DFT results

The neutral zinc self-interstitial in MgCdZn₄O₆ in Pmm2, #25 (24 atoms/cell) was studied in DFT-PBEsol, where its maximum change in position of a host atom equals 1.018 Å. Within DFT (LDA), a nanosheet of Bi₂Te₃ (dibismuth tritelluride) in R3̄m, #166 (2-layer stack) is found to have an ionization energy of 5.19 eV. In experiments on Bi2Te3 (R-3m), the ionisation energy is 5.3 eV (photoemission threshold). Within MACE-MPA-0 (machine-learned potential), PtCu₅(0 1 0) surface in Cmmm, #65 (thickness t = 21.5 Å) is found to have a surface energy γ of 1.46 J/m². Within DFT-PBE, ZrCoBi in F-43m is found to have a birefringence (ne − no) of 0.000. Within DFT (r2SCAN), rock-salt zinc monoxide(1 1 0) surface in Fm3̄m, #225 (thickness t = 12.1 Å) is found to have a mean nearest-neighbor separation of 2.066 Å, a slab thickness d between the centres of the outermost atoms of 10.47 Å and a shortest nearest-neighbor distance of 2.025 Å. An aluminum atom occupying a germanium lattice site (3-fold site) in Ge₂SiC in P3m1, #156 (site fraction 1/18) was studied in DFT-PBE, where its electronic DOS in a window of about ±0.4 eV centered on the Fermi energy equals 0.140 states/eV per atom. Within r2SCAN+D3(BJ), rhombohedral Bi2Se3 in R-3m is found to have an atomic volume of 29.0 Å³ per atom. Experimentally, Bi2Se3 (R-3m) has a volume of 28.38 Å³/atom (diffraction). Within DFT-PBE, Ga substituting for Sn (3-fold site) in Sn4As3 in R-3m (1 in 16) is found to have a lattice parameter a of 4.120 Å, a c lattice constant of 36.66 Å, an average distance from the dopant site to its 3 nearest neighbors of 2.660 Å and a relative change in volume per atom of -1.772 %. The neutral nitrogen vacancy (next to 2 Ge and 1 Si) in Ge₃Si₃N₈ in P6̄, #174 (28 atoms/cell) was studied in PBE+D3(BJ) (remark: doubtful), where its total magnetic moment per cell equals 0.333 μB and its maximum spin magnetic moment on a single atom equals 0.075 μB. Within r2SCAN+D4, γ-GaSe in R3m is found to have an enthalpy of formation of -0.68 eV atom⁻¹. In experiments on GaSe (phase not stated), the formation enthalpy is -35 kcal/mol (298 K, combustion calorimetry). A (110) film of AlSb (about 13 Å thick, with N for the outermost Sb) was studied in DFT-PBE, where its vacuum work function equals 4.70 eV. Within EAM (force field), CuAl₇ in Cmmm, #65 is found to have an atomic volume of 15.3 Å³ per atom.